Q: What does HSE06 give for NaFe(PO4)F in C2/c, monoclinic?
A: The theoretical least direct gap is 3.67 eV.

Q: What does HSE06 give for Li4CrOsO6 in C2, monoclinic?
A: The theoretical least direct gap is 2.91 eV.

Task: estimate the HSE06 result for Gd2WO6 in P212121, orthorhombic.
Answer: theoretical least direct gap 4.95 eV and theoretical band gap with spin-orbit coupling 4.87 eV

Task: estimate the HSE06 result for CsFeTiSe3 in P21/m.
Answer: theoretical least direct gap 0.99 eV

Q: What does HSE06 give for Ag2HfTeO6 in Fm-3m, cubic?
A: The theoretical least direct gap is 3.69 eV, the theoretical band gap with spin-orbit coupling is 3.32 eV and the theoretical least direct gap with spin-orbit coupling is 3.69 eV.

Q: What does GW (G₀W₀@r2SCAN) give for sodium alanate in I41/a, tetragonal?
A: The theoretical least direct gap is 7.64 eV, the quasiparticle weight at valence top is 0.79 and the quasiparticle weight at conduction bottom is 0.84.

Task: estimate the HSE06 result for AcCoSbO6 in C2, monoclinic.
Answer: theoretical least direct gap 3.13 eV and theoretical band gap with spin-orbit coupling 3.12 eV

Q: What does HSE06 give for Y4OsCl4 in C2/c, monoclinic?
A: The theoretical least direct gap is 1.30 eV, the theoretical band gap with spin-orbit coupling is 1.18 eV and the theoretical least direct gap with spin-orbit coupling is 1.22 eV.

Q: What does HSE06 give for Cs3LaNp2Te6 in C2/m?
A: The theoretical least direct gap is 1.90 eV.

Task: estimate the HSE06 result for Ca(NH3)2Cl2 in Imma, orthorhombic.
Answer: theoretical least direct gap 6.47 eV and theoretical band gap with spin-orbit coupling 6.47 eV

Q: What does HSE06 give for Sm6US12 in R-3, rhombohedral (remark: 4f levels left out)?
A: The theoretical least direct gap is 2.06 eV, the theoretical band gap with spin-orbit coupling is 1.87 eV and the theoretical least direct gap with spin-orbit coupling is 1.89 eV.

When CdZn4S5 (alloy, F-43m) is measured, the band gap is 3.25 eV (film, 190 nm, optical absorption).
Q: What does HSE06 give for CdZn4S5 in P3m1?
A: The theoretical least direct gap is 2.57 eV and the theoretical band gap with spin-orbit coupling is 2.55 eV.

Q: What does HSE06 give for CaCuIrO5 in P1, triclinic?
A: The theoretical least direct gap is 0.63 eV.

Task: estimate the HSE06 result for CdTcO4 in C2/c, monoclinic.
Answer: theoretical least direct gap 1.98 eV

Q: What does HSE06 give for BeP in C2/m, monoclinic?
A: The theoretical least direct gap is 2.25 eV and the theoretical band gap with spin-orbit coupling is 0.73 eV.

Task: estimate the HSE06 result for TlCu2AlTe4 in I-42m, tetragonal.
Answer: theoretical least direct gap 0.49 eV, theoretical band gap with spin-orbit coupling 0.20 eV and theoretical least direct gap with spin-orbit coupling 0.26 eV